r2SCAN gives the (11-20) Ti2Be3Ga surface (space group P63/mmc) a work function φ of 4.71 eV.
r²SCAN+U gives molybdenum trioxide (space group Pna21) a calculated min. direct gap of 2.16 eV. Experiment gives MoO3 (orthorhombic alpha-MoO3, Pnma) a smallest direct gap of 3.2 eV (nanostructure, diffuse reflectance spectroscopy).
HSEsol gives Ca8Ga12O25(O2) (space group R3m) an average volume per atom of 15.3 Å3/atom.
r2SCAN gives a neutral Ti vacancy in Ti8Ru13Ge7 (space group P4/nmm) (Ti-rich) an energy of formation of 1.68 eV.
r2SCAN predicts that Sc2Hf4TaN8 (space group I4/mmm) has a mass density of 10.14 g/cm³, an energy relative to the most stable decomposition products of 48 meV per atom, a cohesive energy of 7.20 eV per atom and a N(EF) of 0.19 per eV per atom.
r²SCAN+rVV10 gives Cs3HI2 (space group Amm2) a net magnetic moment μ of 0.00 μB per atom.
vdW-DF-cx predicts that AcTe3 (space group Cmcm) has a mass density of 7.59 g/cm³, an energy relative to the most stable decomposition products of 0 meV per atom and a N(EF) of 0.24 per eV per atom.
r2SCAN gives NbRuSi2 (space group Pnma) a ΔHf of -0.65 eV per atom.